Calculated properties

trigonal VGaC₂ (112̄0) (space group P3m1, no. 156), 5.1 Å slab by DFT-PBEsol → E_vac − E_F 4.38 eV
trigonal PtSeTe (space group P3m1, no. 156), Bi incorporated on the Te sublattice, 1-in-9 replacement by DFT-PBEsol → ΔE_sub 0.07 eV
double perovskite MoFeBa₂O₆ (space group Fm3̄m, no. 225), vanadium incorporated on the Mo sublattice, 1-in-4 replacement by DFT-PBE → ΔE_sub -0.73 eV
tetragonal ordered Cs₀.₅K₀.₅F (space group P4/mmm, no. 123) by DFT-PBE → lattice parameter a 4.129 Å, c-axis length 5.813 Å, crystallographic density D_x 3.518 g/cm^3, mean distance to the closest neighbouring atom 2.906 Å, min. internuclear distance 2.906 Å
cubic TiBaO₃, neutral missing O atom, 35-site supercell, all Δμ = 0 relative to the elemental phases by DFT-PBEsol → defect formation energy 4.97 eV
monoclinic Al₄GeO₈ (001) (space group C2/m, no. 12), 7.6 Å slab by DFT-PBEsol → calculated electronic band gap 1.82 eV
orthorhombic AlCuTi₂ (space group Pmmm, no. 47) by EAM (force field) (remark: doubtful: it relaxed to a cell whose proportions differ from the given one's by over 8%) → V/N 16.1 Å3/atom
rhombohedral GeSb₂Te₄ (space group R3m, no. 160), sheet, number of layers: 2 by DFT (LDA) (remark: doubtful) → E_vac − E_F 4.43 eV
orthorhombic ordered Mg₀.₅Cd₀.₅S₀.₅Te₀.₅ (space group Pmm2, no. 25) by r2SCAN+rVV10 → electron effective mass m* 0.20 m_e
tetragonal Cd₂SnF₆ (100) (space group I4/mmm, no. 139), 5.9 Å slab by DFT-PBE → surface energy 0.34 J/m²
cubic Mn (110) (space group Fm3̄m, no. 225), 16.1 Å slab by WC (remark: doubtful: it includes the strain energy of another functional's geometry) → surface energy 3.33 J/m²
tetragonal PbMgO₂ (space group P4mm, no. 99) by HSE06@PBE → calculated electronic band gap 2.48 eV
rhombohedral ordered PbS₀.₅Se₀.₅ (112̄0) (space group R3̄m, no. 166), 8.6 Å slab by hybrid DFT (HSE06) → calculated electronic band gap 1.89 eV; vs experiment: bulk PbS0.5Se0.5 (alloy, Fm-3m): band gap = 0.33 eV (300 K)
AlHf, (11-20) film, around 8 angstroms thick, outermost aluminum swapped out for manganese by DFT (r2SCAN) → net magnetic moment μ 0.56 Bohr magnetons per atom
tetragonal Fe₂As (001) (space group P4/nmm, no. 129), 11.6 Å slab by DFT-PBEsol → mean distance to the closest neighbouring atom 2.385 Å, extent of the slab's atomic coordinates along the surface normal 9.166 Å, min. internuclear distance 2.315 Å
Sr2TlAsI2 (space group P-6m2), neutral As vacancy, under +0.75% of biaxial strain in the (0001) plane (on the ordered crystal's own axes), 24-atom cell, from the pure elements by SevenNet-l3i5 (machine-learned potential) → defect formation energy 1.39 eV
rhombohedral ordered Na₀.₅Li₀.₅NbO₃ (space group R3m, no. 160) by MACE-MPA-0 (machine-learned potential) → highest Γ-point phonon frequency of the simulation cell 895.1 1/cm
monoclinic Zn₃GaAl₂In₃O₁₂ (space group Cm, no. 8) by MACE-MPA-0 (machine-learned potential) → bulk modulus B 157 GPa
orthorhombic Mo₃Ta₂ (010) (space group Fmmm, no. 69), 6.9 Å slab by DFT-PBE → mean distance to the closest neighbouring atom 2.720 Å, extent of the slab's atomic coordinates along the surface normal 4.677 Å, min. internuclear distance 2.672 Å
GeSi2C2Sn (space group I-4m2), (100) surface, 3.5 Å film by DFT-PBE → surface energy 0.75 J/m²
rhombohedral SnSb₂Se₂Te₂ (space group R3m, no. 160), Al incorporated on the Sn sublattice, 1-in-4 replacement by DFT (LDA) (remark: doubtful: it includes the strain energy of another functional's geometry) → ΔE_sub -0.13 eV
3R-MoSe2 (space group R3m) by DFT (r2SCAN) → calculated electronic band gap 0.85 eV; vs experiment: MoSe2 (3-layer polytype, R3m): optical gap = 1.4 eV (nanostructure, 2 layers, 4 K, photoluminescence)
tetragonal CuW (110) (space group P4/mmm, no. 123), 14.9 Å slab by DFT-PBEsol (remark: doubtful: it includes the strain energy of another functional's geometry) → surface energy 2.89 J/m²
CuNiSn8 (space group C222) by DFT (r2SCAN) → formation enthalpy 0.06 eV atom⁻¹